Simulation summary

* L-Mg$_2$NF, +1% (110) biaxial strain: PBEsol a-axis lattice constant 4.195 Å, lattice parameter c 10.12 Å, density 3.046 g cm⁻³, average distance from each atom to its closest neighbor 2.131 Å, minimum first-shell distance around Mg 2.131 Å, maximum distance from Mg to its first-shell neighbors 2.150 Å; vs measured: unstrained Mg2NF (I41/amd): a = 4.186, c = 10.042 Å (diffraction); unstrained Mg2NF (tetragonal, I41/amd): density 3.07 g/cm³ (X-ray density, powder X-ray diffraction)
* InAl4P3Sb2 (R3m): r2SCAN a-axis lattice constant 4.128 Å, lattice parameter c 50.67 Å, density 3.725 g cm⁻³, average distance from each atom to its closest neighbor 2.442 Å
* LaMo$_2$Si$_2$C (P4/mmm, tetragonal), +1.6% [110] uniaxial strain: r2SCAN a-axis lattice constant 4.256 Å, lattice parameter c 5.467 Å, density 6.691 g cm⁻³, average distance from each atom to its closest neighbor 2.343 Å, minimum first-shell distance around La 2.733 Å, maximum distance from La to its first-shell neighbors 2.733 Å
* rutile-type zirconium oxide: r2SCAN a-axis lattice constant 4.870 Å, lattice parameter c 3.260 Å, density 5.293 g cm⁻³, average distance from each atom to its closest neighbor 2.106 Å, average bond length from Zr to its 6 closest atoms 2.108 Å; vs measured: ZrO2 (monoclinic, P21/c): density 5.65 g/cm³
* MgBi2F12 (P-1): r²SCAN+D3(BJ) a-axis lattice constant 5.035 Å, b-axis length 5.452 Å, lattice parameter c 8.666 Å, density 5.494 g cm⁻³, average distance from each atom to its closest neighbor 1.977 Å, average bond length from Bi to its 6 closest atoms 2.012 Å
* Pd$_3$Cu$_2$Ge (Cmmm, orthorhombic), -1% [010] uniaxial strain: r2SCAN a-axis lattice constant 4.038 Å, b-axis length 11.69 Å, lattice parameter c 3.473 Å, density 10.51 g cm⁻³, average distance from each atom to its closest neighbor 2.592 Å, minimum first-shell distance around Ge 2.574 Å
* YV2Ga2 (I4/mmm), at 15 GPa: r2SCAN a-axis lattice constant 3.674 Å, lattice parameter c 11.67 Å, density 6.964 g cm⁻³, average distance from each atom to its closest neighbor 2.547 Å, minimum first-shell distance around Ga 2.430 Å, maximum distance from Ga to its first-shell neighbors 2.504 Å
* PbO (Pnma), -3% biaxial strain in the (100) plane: r²SCAN+rVV10 a-axis lattice constant 12.31 Å, b-axis length 3.390 Å, lattice parameter c 3.459 Å, density 10.27 g cm⁻³, average distance from each atom to its closest neighbor 2.225 Å, minimum first-shell distance around Pb 2.225 Å; vs measured: unstrained PbO (phase not stated): density 9.13 g/cm³
* Cs$_5$AuI$_4$ (I4/mmm, tetragonal): r2SCAN a-axis lattice constant 5.456 Å, lattice parameter c 38.45 Å, density 3.972 g cm⁻³, average distance from each atom to its closest neighbor 3.800 Å
* Ca$_2$IrInN (P4/mmm, tetragonal): r2SCAN a-axis lattice constant 5.129 Å, lattice parameter c 3.794 Å, density 6.674 g cm⁻³, average distance from each atom to its closest neighbor 2.423 Å
* PbCO$_2$Cl (C2/m, monoclinic): r2SCAN a-axis lattice constant 5.933 Å, b-axis length 5.901 Å, lattice parameter c 9.471 Å, density 5.770 g cm⁻³, average distance from each atom to its closest neighbor 1.858 Å, lattice parameter β (conventional cell) 95.62 deg; vs measured: a = 5.941, b = 5.871, c = 9.421 Å (powder X-ray diffraction, on the paper's own axes)
* zinc blende Si$_{0.5}$Ge$_{0.5}$ (F$\bar{4}$3m, cubic), +1% (111) biaxial strain: r2SCAN a-axis lattice constant 5.574 Å, density 3.863 g cm⁻³, average distance from each atom to its closest neighbor 2.402 Å, minimum first-shell distance around Ge 2.402 Å, maximum distance from Ge to its first-shell neighbors 2.418 Å, lattice strain perpendicular to the (111) planes -0.343 %
* HgIn4Sb4S (R3m): PBEsol a-axis lattice constant 4.558 Å, lattice parameter c 54.91 Å, density 5.946 g cm⁻³, average distance from each atom to its closest neighbor 2.727 Å
* PdNiCuGa (I$\bar{4}$m2, tetragonal): r2SCAN a-axis lattice constant 3.853 Å, lattice parameter c 6.778 Å, density 9.850 g cm⁻³, average distance from each atom to its closest neighbor 2.566 Å
* NaCl-type caesium fluoride: r2SCAN a-axis lattice constant 6.014 Å, density 4.638 g cm⁻³, average distance from each atom to its closest neighbor 3.007 Å, minimum first-shell distance around F 3.007 Å, maximum distance from F to its first-shell neighbors 3.007 Å; vs measured: a = 6.02 Å (293 K), density 4.64 g/cm³ (single crystal)
* Mn$_3$FeNi$_2$ (P4/mmm, tetragonal): PBEsol a-axis lattice constant 2.849 Å, lattice parameter c 8.439 Å, density 8.194 g cm⁻³, average distance from each atom to its closest neighbor 2.449 Å, average bond length from Fe to its 8 closest atoms 2.428 Å
* Hf$_3$S$_2$SeTe$_3$ (R3, rhombohedral), -3% (0001) biaxial strain: r²SCAN+D3(BJ) a-axis lattice constant 6.416 Å, lattice parameter c 19.59 Å, density 7.572 g cm⁻³, average distance from each atom to its closest neighbor 2.643 Å, minimum first-shell distance around Hf 2.516 Å, maximum distance from Hf to its first-shell neighbors 2.870 Å
* TlCdFBr$_2$ (P2$_1$/m, monoclinic), +0.5% (001) biaxial strain: r²SCAN+rVV10 a-axis lattice constant 7.970 Å, b-axis length 4.061 Å, lattice parameter c 8.760 Å, density 6.130 g cm⁻³, average distance from each atom to its closest neighbor 2.508 Å, minimum first-shell distance around Br 2.721 Å
* zircon-type scandium orthovanadate (I4$_1$/amd, tetragonal), under an applied pressure of 8 GPa: HSE06 a-axis lattice constant 6.666 Å, lattice parameter c 6.028 Å, density 3.966 g cm⁻³, average distance from each atom to its closest neighbor 1.747 Å, minimum first-shell distance around Sc 2.088 Å, maximum distance from Sc to its first-shell neighbors 2.329 Å; vs measured: ScVO4 (I41/amd) at ambient pressure: a = 6.8, c = 6.153 Å (powder X-ray diffraction), density 3600 kg/m³
* HfNbRuZn (I4/mmm, tetragonal): r2SCAN a-axis lattice constant 4.445 Å, lattice parameter c 13.45 Å, density 10.94 g cm⁻³, average distance from each atom to its closest neighbor 2.768 Å, minimum first-shell distance around Ru 2.748 Å, maximum distance from Ru to its first-shell neighbors 2.752 Å
* Ti$_6$O (P$\bar{3}$1m, trigonal): r2SCAN a-axis lattice constant 5.103 Å, lattice parameter c 4.726 Å, density 4.723 g cm⁻³, average distance from each atom to its closest neighbor 2.088 Å, minimum first-shell distance around Ti 2.088 Å, maximum distance from Ti to its first-shell neighbors 2.088 Å; vs measured: a = 5.13, c = 4.74 Å (diffraction)
* Cu3AsS4 (P-43m): r2SCAN a-axis lattice constant 5.259 Å, density 4.496 g cm⁻³, average distance from each atom to its closest neighbor 2.274 Å; vs measured: Cu3AsS4 (enargite, Pmn21): density 4.4 g/cm³ (X-ray cell)
* Cu$_4$TiTe$_4$ (I$\bar{4}$2m, tetragonal): r2SCAN a-axis lattice constant 5.956 Å, lattice parameter c 12.06 Å, density 6.308 g cm⁻³, average distance from each atom to its closest neighbor 2.570 Å, minimum first-shell distance around Cu 2.549 Å, maximum distance from Cu to its first-shell neighbors 2.852 Å
* ordered MgS$_{0.2}$Se$_{0.8}$ (I4/mmm, tetragonal), -1.5% (001) biaxial strain: r2SCAN a-axis lattice constant 3.779 Å, lattice parameter c 27.33 Å, density 3.995 g cm⁻³, average distance from each atom to its closest neighbor 2.656 Å, minimum first-shell distance around Se 2.672 Å, maximum distance from Se to its first-shell neighbors 2.816 Å